First-principles data

According to LDA, LaAu5 in P6/mmm has a formation energy of -0.5 eV/atom. At the HSE06 level, Zr2FeIn in P4/mmm, No. 123 shows a net magnetic moment of 0.2 μB/atom. At the HSE06 level, Pb2SeTe in Imma, No. 74 shows a volume of 32 Å³/atom. According to vdW-DF2, In3Ag2Co2Sb3 in P3m1, No. 156 (pressurized to 2 GPa) has a density of states within about 0.2 eV of the Fermi level of 0.682 states/eV per atom. According to PBEsol, Nb15Co in Cmmm, No. 65 (+0.8% axial strain in the [010] direction) has a density of states within about 0.4 eV of the Fermi level of 1.158 states/eV per atom, an energy relative to the unstrained cell of 0.359 meV/atom and a uniaxial stress, positive in tension of 0.842 GPa. At the r2SCAN+D4 level, SrCu2O2 in I41/amd, No. 141 shows a hole mass (harmonic mean over directions) of 0.783 m_e. According to optB88-vdW, CdHg4SeTe4 in Imm2, No. 44 has a volume of 34 Å³/atom. According to HSE06, Na4AlGaF10 in C2/m (+5.4% shear strain between [100] and [010]) has a calculated smallest direct gap of 8.251 eV and a median energy of the optical transitions of 18.14 eV. At the r2SCAN level, Hf2N2Se in P63/mmc (+1.6% biaxial strain in the (0001) plane) shows a volume of 15 Å³/atom. At the HSE06 level, TiRuAl2 in F-43m, No. 216 shows a volume of 14 Å³/atom. According to r2SCAN, AlTe in Fm-3m, No. 225 (cell parameters taken from InTe) has a density of states within about 0.2 eV of the Fermi level of 0.524 states/eV per atom and a mean Fermi velocity of 8.427 10⁵ m/s. At the PET-OMat-S+D3(BJ) (machine-learned potential) level, Rb2CaMgBi2 in P-4m2, No. 115 shows a volume of 38 Å³/atom. According to HSE06, wurtzite GaAs in P63mc, No. 186 (sheared by +5.4% between the [0001] and [1-100] axes) has a mean distance to the nearest neighbour of 2.443 Å, a shortest distance from As to its first shell of neighbours of 2.440 Å and a longest distance from As to its first shell of neighbours of 2.474 Å. At the HSE06 level, TaCu3 in Fm-3m, No. 225 shows a lowest optical phonon at the zone centre (negative if imaginary) of 154.2 cm⁻¹. According to PBEsol, NaRhAs in P213, No. 198 has a volume of 22 Å³/atom. At the PBEsol level, Nb5CrC3N3 in P3m1, No. 156 shows a density of states within about 0.4 eV of the Fermi level of 0.449 states/eV per atom. According to HSE06, ZrTaC2 in P-3m1, No. 164 has a density of states within about 0.4 eV of the Fermi level of 0.198 states/eV per atom, a shear modulus (Hill average) of 218.3 GPa, a Young's modulus (Hill average) of 524.0 GPa, an elastic constant C11 of 571.2 GPa, an elastic constant C12 of 142.3 GPa and an elastic constant C13 of 159.5 GPa. According to RS-DDH, Ti4Co3IrAs4 in P-43m has a calculated smallest direct gap of 1.175 eV and a median energy of the optical transitions of 3.526 eV. At the r2SCAN+rVV10 level, Ta2W6NbMo in Amm2, No. 38 shows a volume of 16 Å³/atom. According to PBEsol+SOC, URhIn in P-62m has a net magnetic moment of 0.5 μB/atom. At the HSE06 level, Pb3Zn3S2Se4 in Cm shows a density of 5.719 g/cm³, a mean distance to the nearest neighbour of 2.515 Å, a lattice constant a of 15.82 Å, a lattice constant b of 4.110 Å, a lattice constant c of 10.70 Å and a β of the conventional cell of 90.55 °. In the lab, CS14 (R-3m) shows a volume of 25.30 Å³/atom (diffraction). According to LDA, CS14 in R-3m, No. 166 has a volume of 23 Å³/atom. At the WC level, CaCd in Pnma shows a density of states within about 0.2 eV of the Fermi level of 0.845 states/eV per atom. At the PET-OMat-S (machine-learned potential) level, WPt6Ti5 in Cmmm, No. 65 shows a bulk modulus of 199 GPa. At the r2SCAN level, Ga2GeN in P63/mmc, No. 194 (pressurized to 3 GPa) shows a lattice constant a of 3.138 Å, a lattice constant c of 12.68 Å, a density of 6.946 g/cm³, a mean distance to the nearest neighbour of 2.298 Å, a shortest distance from N to its first shell of neighbours of 2.172 Å and a longest distance from N to its first shell of neighbours of 2.172 Å. According to PET-OMat-S (machine-learned potential), Ag3ZrSe4 in Pc has a formation energy of -0.4 eV/atom. At the r2SCAN+SOC level, Pd5AuSn3 in P63/mcm, No. 193 (pressurized to 7.5 GPa) shows a density of states within about 0.4 eV of the Fermi level of 0.297 states/eV per atom. According to r2SCAN+SOC, NbMo2Pt2Ga6 in Cm, No. 8 (cell parameters taken from NbMo2Pt2Al6) has a calculated band gap of 0.0 eV. At the SCAN+rVV10 level, UAgAl in P63/mmc, No. 194 shows a density of states within about 0.2 eV of the Fermi level of 1.061 states/eV per atom, a spin polarisation near the Fermi level of 59.24 % and a largest spin moment on one atom of 2.963 μB. According to HSE06, C12H28NiP2Se4 in P21/c (at 3 GPa) has a calculated band gap of 3.0 eV. At the rev-vdW-DF2 level, D022 NbAl3 in I4/mmm shows a density of states within about 0.2 eV of the Fermi level of 0.163 states/eV per atom and a mean Fermi velocity of 2.886 10⁵ m/s. According to BLYP+D3(BJ), GaB4As3PSb in P1, No. 1 (pressurized to 12 GPa) has a hole mass (harmonic mean over directions) of 0.243 m_e.